Calculated properties

Crystal & Space group & System & Method & Remark & Result & measured \\
\hline
Al2Te5 & C2/m & 2D sheet, 1 ML & PET-OMat-S+D3(BJ) (machine-learned potential) & - & cleavage energy E_cl 0.32 J m-2 & - \\
ordered TaMoS0.5Se3.5 & Pm & Bi_Se defect (site 4 of 7), on 1 of 14 sublattice sites & r²SCAN+D3(BJ) & - & substitution energy E_sub 2.21 eV & - \\
IrNi & I41/amd & (001) surface, 5.6 Å film & MS-B86bl & - & work function 5.28 eV & - \\
Ag2HgSiS2Se2 & C2 & Sb_Se defect, on 1 of 8 sublattice sites & HSE06 & doubtful: a missing or small moment may come from starting with too little spin, or none & calculated widest DOS gap near the Fermi level E_F 0.320 eV; calculated energy separation between the highest filled and lowest empty states 0.000 eV; total spin magnetic moment of the cell 0.000 μ_B; largest atomic spin magnetic moment 0.000 μ_B & - \\
TaFeGe & P63mc & (11-20) surface, 6.1 Å thick film & r2SCAN & - & density of electronic states g(E) within roughly 0.2 eV on either side of the Fermi level 0.568 states/eV per atom; spin polarization ratio near the Fermi energy -4.44 %; largest atomic spin magnetic moment 2.793 μ_B & - \\
silver(II) oxide & P42/mmc & - & PBEsol & - & elastic tensor component C33 224.2 GPa; elastic tensor component C44 5.32 GPa; isotropic Poisson ratio (VRH) 0.458 & - \\
LaIr & P63/mmc & (10-10) surface, 15.4 Å thick film & r²SCAN+SOC & - & density of electronic states g(E) within roughly 0.2 eV on either side of the Fermi level 0.551 states/eV per atom & - \\
Al3B3As4Sb2 & P3m1 & Si_As defect (site 2 of 4), on 1 of 12 sublattice sites & mBEEF & doubtful: it includes the strain energy of another functional's geometry & substitution energy E_sub 0.37 eV & - \\
RbCaSb & - & slab model of the (100) surface, thickness of about 11 Å, with substitution of the outermost Ca by Mg & HSE06 & - & electron affinity (EA) 2.54 eV & - \\
Na3SbCo2O6 & C2/m & (0 1 0) surface, 13.6 Å thick film & r2SCAN & - & largest atomic spin magnetic moment 2.637 μ_B & - \\
Chevrel-phase NaMo6Se8 & - & - & r2SCAN & - & a-axis length 9.709 angstrom; lattice constant c 11.81 angstrom & a = 9.572, c = 11.716 Å (300 K, diffraction) \\
ZrMo2VS8 & Pmm2 & As_S defect (next to 2 Mo and 1 V), on 1 of 16 sublattice sites & LDA & - & density of electronic states g(E) within roughly 0.4 eV on either side of the Fermi level 0.608 states/eV per atom & - \\
RbLaSe2 & R-3m & - & N12 & doubtful: it includes the strain energy of another functional's geometry & E_f -1.69 eV/atom & - \\
Pd4AuZn5 & P4/mmm & neutral Zn_Au defect, 40-atom simulation cell & N12 & - & density of electronic states g(E) within roughly 0.4 eV on either side of the Fermi level 0.268 states/eV per atom & - \\
Hf4SnAsN2 & P-6m2 & - & LDA & doubtful & density of electronic states g(E) within roughly 0.4 eV on either side of the Fermi level 0.380 states/eV per atom & - \\
MgLa2Zn3Ga4 & C222 & - & mBEEF & - & density of electronic states g(E) within roughly 0.4 eV on either side of the Fermi level 0.320 states/eV per atom & - \\
Ta3Nb & P4/mmm & neutral Ta vacancy (next to 8 Ta), 32-atom cell & r2SCAN & - & density of electronic states g(E) within roughly 0.4 eV on either side of the Fermi level 1.198 states/eV per atom & - \\
CrSi2-type niobium digermanide & - & (0001) surface, 9.0 Å thick film & r2SCAN & - & density of electronic states g(E) within roughly 0.2 eV on either side of the Fermi level 0.794 states/eV per atom & - \\
Au6AgIn3 & P21/m & (1 0 0) surface, 8.2 Å thick film & r²SCAN+SOC & - & calculated bandgap 0.00 eV & - \\
Heusler ZrNi2Ga & Fm-3m & (110) surface, 8.5 Å film & HSE06 & - & calculated bandgap 0.00 eV & bulk ZrNi2Ga (L2_1 Heusler, Fm-3m): band gap = 0 eV (a metal, no gap) \\
Ga5AlP4As2 & Cm & - & PET-OMat-S (machine-learned potential) & - & mean atomic volume 21.8 Å3/atom & - \\
Sc2CoAl3 & P63/mmc & (10-10) surface, 13.6 Å thick film & HSE06 & doubtful: it includes the strain energy of another functional's geometry & surface energy 1.54 J m-2 & - \\
In3GaScAlP6 & C2 & - & r2SCAN & - & photon energy at which the absorption coefficient reaches 10 μm⁻¹ 2.555 eV; reflectivity R(λ = 589 nm) 32.59 %; n(589 nm) 3.660; imaginary part of the refractive index at 589 nm 0.054; n(193 nm) 1.593; imaginary part of the refractive index at 193 nm 2.388 & - \\
Ru4NiSi5 & C2/m & (100) surface, 5.9 Å film & HISS & doubtful: it includes the strain energy of another functional's geometry & surface energy 1.96 J m-2 & - \\